{"formula": "MnFe2Pt4Ni5", "sg": "P4mm", "case": "under uniaxial strain of +3% in the [001] direction", "xc": "PET-OMat-S (machine-learned potential)", "mean atomic volume [A^3/atom]": 12.9}
{"formula": "TiSn3S6Se2", "sg": "Cm", "case": "under biaxial strain of -2.4% in the (001) plane", "xc": "GGA-PBE", "computed Eg [eV]": 0.00}
{"formula": "corundum-type In2O3", "sg": "R-3c", "case": "-2.4% biaxial strain in the (0001) plane, other dimensions held", "xc": "GGA-PBEsol", "me* [m_e]": 0.18, "measured": "unstrained In2O3 (cubic, Ia-3): electron mass 0.3 m_e"}
{"formula": "TiV2NbO8", "sg": "Pmmm", "case": "+1.6% [100] uniaxial strain, lateral dimensions fixed", "xc": "GGA-PBE", "total magnetic moment per atom [Bohr magnetons per atom]": 0.24}
{"formula": "OsGe", "sg": "P2_13", "xc": "HSE06@PBE", "computed Eg (direct) [eV]": 0.839}
{"formula": "VMoN2", "sg": "Pmm2", "xc": "LDA (VWN)", "density of states N(E) averaged over approximately EF ± 0.2 eV [states/eV per atom]": 0.472, "mean carrier speed at the Fermi energy [10⁵ m/s]": 3.918}
{"formula": "full-Heusler Co2MnGa", "xc": "GGA-PBEsol", "softest optical mode frequency at q = 0 (negative if unstable) [cm^-1]": 233.4}
{"formula": "SnCO4", "sg": "Cc", "xc": "GGA-PBE", "mean atomic volume [A^3/atom]": 13.5}
{"formula": "Co3ZnC", "sg": "Pm-3m", "xc": "r²SCAN", "remark": "doubtful", "B0 [GPa]": 176}
{"formula": "WTeCrMoO12", "sg": "P4", "xc": "GGA-PBEsol", "computed Eg (direct) [eV]": 0.200}
{"formula": "delafossite PdCoO2", "sg": "R-3m", "xc": "GGA-PBE", "computed Eg [eV]": 0.00, "measured": "band gap 0 eV (delafossite, metallic, no gap)"}
{"formula": "PtNi5", "sg": "Pmmm", "case": "-1% uniaxial strain along [001]", "xc": "MEAM (force field)", "mean atomic volume [A^3/atom]": 11.6}
{"formula": "NbC", "sg": "P-6m2", "xc": "r²SCAN", "density of states N(E) averaged over approximately EF ± 0.2 eV [states/eV per atom]": 0.784}
{"formula": "Te-I", "xc": "r²SCAN", "mean atomic volume [A^3/atom]": 36.2, "measured": "volume 34.00 Å³/atom (diffraction)"}
{"formula": "ordered Al0.5In0.5GaS3", "sg": "R3", "case": "under uniaxial strain of +3% in the [11-20] direction", "xc": "PBEsol0", "computed Eg (direct) [eV]": 2.832}
{"formula": "V3ReS4Se4", "sg": "P3m1", "case": "at 4 GPa", "xc": "r²SCAN+rVV10", "density of states N(E) averaged over approximately EF ± 0.4 eV [states/eV per atom]": 0.397, "spin polarisation in the vicinity of the Fermi level [%]": -17.38, "largest on-site spin moment [μ_B]": 0.930}